Simulation summary

* Mg4PtZnGe2 (P-6m2): DFT-PBEsol calculated band gap 0.0 eV
* rhombohedral PbB2SiO6 (R-3): MACE-MPA-0 (machine-learned potential) (remark: without LO-TO splitting) highest-frequency Γ mode without LO–TO splitting 1196 1/cm
* trigonal Zn6SeS5 (P31m): PET-OMat-S (machine-learned potential) formation enthalpy -0.8 eV atom⁻¹
* orthorhombic VRh2Ag (Ama2): vdW-DF-cx density of electronic states g(E) within roughly 0.2 eV on either side of the Fermi level 0.659 states/eV per atom
* cubic Ta6AlSi (Pm-3): DFT-PBEsol calculated band gap 0.0 eV
* hexagonal ZrMoN2 (P-6m2): DFT (LDA) average volume per atom 11 Å³/atom
* monoclinic GePbSi2C3Sn (Cm): DFT-PBEsol density of electronic states g(E) within roughly 0.4 eV on either side of the Fermi level 0.117 states/eV per atom, maximum phonon frequency at Γ (simulation cell) 731.9 1/cm, energy of mixing ΔE_mix (reference states: GeSi3C3Sn and GePb3C3Sn, both in space group Cm) 54.47 meV atom⁻¹
* chalcopyrite silver gallium sulfide, ε = +1.5% along [001], all other strain components zero: DFT-PBEsol (remark: without LO-TO splitting) highest-frequency Γ mode without LO–TO splitting 344 1/cm [expt.: unstrained AgGaS2 (I-42d): highest zone-centre phonon 368 cm⁻¹ (a transverse E mode)]
* rhombohedral Sn2Pb3Se2Te3 (R3m), ε = -2.4% along [1-100], all other strain components zero: MACE-MPA-0 (machine-learned potential) lowest zone-center optical phonon frequency (negative if imaginary) 30.01 1/cm
* monoclinic ZnCdTe2 (Cm): DFT-r2SCAN maximum phonon frequency at Γ (simulation cell) 174.1 1/cm
* MgTiF6 (Fm-3m): WC (remark: doubtful) mh* (harmonic average over directions) 3.069 m₀
* Cs2H2FI3 (Fmm2): evGW0@r²SCAN calculated band gap 6.1 eV
* triclinic Be2ZnCd3Te6 (P1): HISS average volume per atom 29 Å³/atom
* Heusler FeCo2In: DFT-PBEsol (remark: without LO-TO splitting) highest-frequency Γ mode without LO–TO splitting 246 1/cm
* rhombohedral CdHgZn5Se7 (R3m): MACE-MPA-0+D3(BJ) (machine-learned potential) average volume per atom 24 Å³/atom
* tetragonal SrIr2B2N (I4/mmm), 5 GPa: mBEEF density of electronic states g(E) within roughly 0.2 eV on either side of the Fermi level 0.313 states/eV per atom
* trigonal InAl3N2As2 (P3m1): DFT (LDA) C33 206.0 GPa, C44 38.50 GPa, VRH Poisson's ratio 0.321, HV (empirical estimate) 6.250 GPa, longitudinal sound speed in the polycrystalline material 5.885 km s⁻¹, polycrystalline transverse sound velocity 3.020 km s⁻¹
* hexagonal-diamond germanium: DFT-r2SCAN lowest zone-center optical phonon frequency (negative if imaginary) 58.51 1/cm, mean phonon thermal conductivity κph at a temperature of 300 K 48.95 W m-1 K-1, κL perpendicular to c at 300 K 50.31 W m-1 K-1, lattice thermal conductivity κL along c at 300 K 46.23 W m-1 K-1, directionally averaged lattice thermal conductivity at 300 K without isotope scattering 55.56 W m-1 K-1 [expt.: Ge (Fd-3m): thermal conductivity 58 W/(m K); Ge (diamond, Fd-3m): thermal conductivity 59.9 W/(m K) (300 K), thermal conductivity 58.6 W/(m K)]
* tetragonal ZrNb2CN2 (I4/mmm): GAM density of electronic states g(E) within roughly 0.2 eV on either side of the Fermi level 0.382 states/eV per atom
* monoclinic SnSi3O8 (C2/m), at the lattice parameters of GeSi3O8: DFT-HSE06 calculated lowest direct bandgap 6.660 eV
* Ta5MoPt2 (P-4m2): DFT-PBEsol formation enthalpy -0.4 eV atom⁻¹
* Li2TaBiO6 (R3): SevenNet-l3i5+D3(BJ) (machine-learned potential) average volume per atom 11 Å³/atom
* NaLiTeO4 (I-4): DFT-PBEsol G_Hill 7.46 GPa, aggregate Young's modulus Y (VRH) 20.48 GPa, C11 42.66 GPa, C12 25.65 GPa, C13 24.28 GPa
* tetragonal MgAg2SiTe4 (I-42m), -3% equibiaxial strain in (100): SG4 average volume per atom 30 Å³/atom
* stannite-type CZTSe, -2% equibiaxial strain in (110): DFT-r2SCAN a 5.682 Å, c lattice constant 11.19 Å, mass per unit volume 5.769 g cm⁻³, avg. NN distance rNN 2.417 Å, distance from zinc to the closest atom in its first coordination shell 2.444 Å, largest Zn–ligand distance in the first coordination shell 2.464 Å [expt.: unstrained Cu2ZnSnSe4 (stannite, I-42m): a = 5.681, c = 11.34 Å (300 K), density 5.67 g/cm³ (298 K)]
* tetragonal Y3AuCu2 (P4/mmm): DFT-PBEsol (remark: without LO-TO splitting) highest-frequency Γ mode without LO–TO splitting 166 1/cm
* tetragonal Al5P2As3 (I-4m2): PET-OMAD-S (machine-learned potential) formation enthalpy -0.5 eV atom⁻¹
* AlB2-type zirconium diboride, +1% biaxial strain parallel to (10-10), zero out-of-plane strain: DFT-PBEsol (remark: without LO-TO splitting) highest-frequency Γ mode without LO–TO splitting 781 1/cm
* PbFCl-type lanthanum fluoride selenide: DFT-PBEsol average volume per atom 20 Å³/atom
* hexagonal PdAg3 (P63/mmc): DFT-r2SCAN density of electronic states g(E) within roughly 0.2 eV on either side of the Fermi level 0.262 states/eV per atom
* orthorhombic Mg4CdSSe4 (Imm2): DFT-PBEsol (remark: without LO-TO splitting) highest-frequency Γ mode without LO–TO splitting 348 1/cm
* tetragonal BaAu2In2 (I4/mmm): HSE12s lowest zone-center optical phonon frequency (negative if imaginary) 49.64 1/cm